DFT results

| compound | space group | case | method | remark | result | observed |
|---|---|---|---|---|---|---|
| L10 NiFe | P4/mmm | +2.25% uniaxial strain along [110] | vdW-DF2 | - | magnetization M 1.70 μB/atom | unstrained Fe0.5Ni0.5 (alloy, Fm-3m): saturation moment per atom 1.65 μB (magnetisation) |
| monoclinic Mg4MnCd3S4Te4 | Cm | +4.5% uniaxial strain along [010], other dimensions held | HSE06 | - | magnetization M 0.31 μB/atom | - |
| famatinite-type Cu3AsSe4 | - | +1% biaxial strain in the (110) plane | r2SCAN | - | unit cell dimension a 5.570 Å; length of lattice vector c 11.17 Å; volumetric mass density 5.574 g/cm^3; nearest-neighbor distance averaged over all atoms 2.400 Å; minimum first-shell distance around Se 2.388 Å; longest Se bond length in the first coordination shell 2.472 Å | unstrained Cu3AsSe4 (I-42m): a = 5.57, c = 10.957 Å (298 K), density 5.61 g/cm³ |
| Ba2NiAg3Si2 | P3m1 | at 6 GPa | r2SCAN-L | - | density of states within about 0.2 eV of the Fermi energy 0.430 states/eV per atom | - |
| monoclinic In3Ga2SbAs4 | Cm | - | B1WC | - | calculated minimum direct band gap 0.164 eV | - |
| Sc2Zr3Co2 | C2/m | at 4.5 GPa | PET-OMat-S (machine-learned potential) | - | volume per atom 18.7 A^3/atom | - |
| tetragonal AgCu | P4/mmm | -1.5% uniaxial strain along [110] | EAM (force field) | - | volume per atom 14.6 A^3/atom | - |
| orthorhombic AtBr2Cl | Cmc2_1 | - | rVV10 | doubtful: it relaxed to a cell whose proportions differ from the given one's by over 8% | ΔE_f -0.50 eV per atom | - |
| 15R-ZnS | R3m | +1.5% uniaxial strain along [0001] | PBEsol | - | calculated VBM–CBM gap 2.05 eV | unstrained ZnS (phase not stated): band gap 3.8 eV (direct) |
| IrRhGe4 | P4/mmm | - | r2SCAN | - | ΔE_f -0.26 eV per atom | - |
| cubic TaW2Cu | Fm-3m | - | BEEF-vdW | doubtful | mean Fermi speed 2.247 10⁵ m/s | - |
| monoclinic Bi2Sb2S3Te3 | P2/m | - | optB88-vdW | doubtful: it includes the strain energy of another functional's geometry | ΔE_f -0.29 eV per atom | - |
| rhombohedral TaNb5C6 | R32 | -1% biaxial strain in the (0001) plane | PBEsol | - | density of states within about 0.4 eV of the Fermi energy 0.416 states/eV per atom; strain energy per atom 4.857 meV per atom; average in-plane stress (tensile positive) -5.996 GPa | - |
| orthorhombic Co8InSiAl6 | Fmmm | no spin | r2SCAN | - | density of states within about 0.4 eV of the Fermi energy 0.564 states/eV per atom | - |
| rhombohedral NaScAg2Cl6 | R3 | at 6 GPa | DD-RSH-CAM | - | calculated VBM–CBM gap 6.14 eV | - |
| rhombohedral arsenic telluride | - | +2.25% biaxial strain in the (0001) plane | rev-vdW-DF2 | - | strain energy per atom 6.551 meV per atom; average in-plane stress (tensile positive) 1.627 GPa | - |
| tetragonal Sn4HgSe5 | I4/m | - | PET-OMat-S (machine-learned potential) | - | ΔE_f -0.36 eV per atom | - |
| hexagonal Ba2CuAgSb2 | P-6m2 | +2% uniaxial strain along [11-20], other dimensions held | PBEsol | - | strain energy per atom 3.271 meV per atom; uniaxial stress (+ tensile, − compressive) 1.937 GPa | - |
| trigonal TaWN2 | P-3m1 | - | LAK | - | density of states within about 0.4 eV of the Fermi energy 0.344 states/eV per atom | - |
| NiAs-type molybdenum mononitride | P6_3/mmc | +3.6% shear strain between [11-20] and [1-100] | MGGAC | - | density of states within about 0.2 eV of the Fermi energy 0.469 states/eV per atom; mean Fermi speed 6.884 10⁵ m/s | - |
| Zn2CdHg2Se2Te3 | P1 | P1 order with 59% unlike pairs | r2SCAN | doubtful: it includes the strain energy of another functional's geometry | total energy minus that of the Cm configuration in which 54% of pairs are unlike 0.525 meV per atom | - |
| P | Pm-3m | at 5 GPa | HSE06+D3(BJ) | - | calculated VBM–CBM gap 0.00 eV | P (black phosphorus, Cmce) at ambient pressure: band gap 0.31 eV (single crystal, direct, bulk) |
| hexagonal Ga4SiC4 | P6_3mc | - | PBEsol | - | m_e* 0.29 m_e | - |
| rhombohedral Co4PtRh3 | R3m | - | r2SCAN | doubtful | volume per atom 12.8 A^3/atom | - |
| tetragonal BaZrN2 | P4/nmm | +3% uniaxial strain along [001], other dimensions held | r2SCAN | - | calculated minimum direct band gap 1.523 eV | unstrained BaZrN2 (P4/nmm): smallest direct gap 1.99 eV (298 K, diffuse reflectance) |
| rhombohedral Pd6BiAs | R-3m | - | PBEsol | - | volume per atom 15.9 A^3/atom | - |
| tetragonal Pb4Se3Te | P4mm | - | HLE17 | - | directionally averaged hole effective mass (harmonic mean) 0.210 m_e | - |
| hexagonal CaSe (calcium selenide) | P6_3/mmc | - | HSE06 | - | volume per atom 26.6 A^3/atom | - |
| tetragonal Fe7Pb | I4/mmm | - | r2SCAN | - | ΔE_f 0.18 eV per atom | - |
| TiIrRhCd | F-43m | - | PET-MAD-S 1.6 (machine-learned potential) | - | single-crystal elastic constant C44 88.33 GPa; Poisson's ratio from the Hill-averaged bulk and shear moduli 0.355; polycrystalline longitudinal sound velocity 4.831 km/s; transverse elastic wave velocity in the polycrystal 2.290 km/s; Debye temperature Θ_D from the average sound velocity 308.0 K | - |
| orthorhombic BaCu3O4 | Cmmm | -2.25% uniaxial strain along [100] | OFR2 | - | density of states within about 0.2 eV of the Fermi energy 0.364 states/eV per atom | - |
| LaGe | P63/mmc | started as NiAs type | PBEsol | doubtful | mean Fermi speed 3.011 10⁵ m/s | - |